Simulation summary

compound, symmetry, system, functional, calculated bandgap [eV], experimental value
LuGaAl2O6, R3, -, WC, 3.59, -
CdZn3S4, P3m1, -, B3LYP, 3.10, "Cd0.25Zn0.75S (alloy, P63mc): band gap = 3.2 eV (film, optical absorption)"
diruthenium phosphide, Pnma, "(001)-plane biaxial strain: +1%, cell clamped out of plane", AM05, 0.00, -
Ba3Hf3Al2As2, P-4m2, -, PBE, 0.00, -
In2GaAlN4, P3m1, under biaxial strain of +0.5% in the (0001) plane, MS2, 0.52, -
NbTi2O6, P-3m1, -, r2SCAN+D3(BJ)-ATM, 0.00, -
cubic perovskite lead metastannate, -, geometry optimized under 4 GPa from a Pmmm cell, GW (G0W0 from PBE), 3.07, "PbSnO3 (Fd-3m) at ambient pressure: band gap = 2.8 eV (powder, UV-vis diffuse reflectance)"
ScTaB2, Pmn2_1, under biaxial strain of -0.75% in the (010) plane, PBEsol, 0.00, -
PtP2SnSe6, C2, -, PBE, 0.57, -
CuPb4Se4S4, R3m, under biaxial strain of +2.4% in the (0001) plane, PBE, 0.00, -
Ti6CN5, C2/m, under biaxial strain of +1.5% in the (100) plane, r2SCAN, 0.00, -
Al3As2Sb, P3m1, -, PBEsol0, 1.89, -
chalcopyrite zinc tin antimonide, -, at 2 GPa, optB88-vdW, 0.00, ZnSnSb2 (I-42d) at ambient pressure: band gap = 0.4 eV
Ti2S2SeTe, -, "sheet, with the lattice vectors of Zr2S2SeTe", HSE06, 0.40, -
wurtzite aluminum phosphide, -, -, HSE06@PBE, 2.69, "AlP (zincblende, F-43m): band gap = 2.45 eV (298 K, indirect)"
TiZr2O6, I4/mmm, -, revPBE, 1.54, -